1. α-quartz SiO2 in P3121, -1.2% biaxial strain in the (0001) plane: PW91 atomic volume 12.5 Å³/atom [experiment: unstrained SiO2 (P3121): volume 12.58 Å³/atom (diffraction)]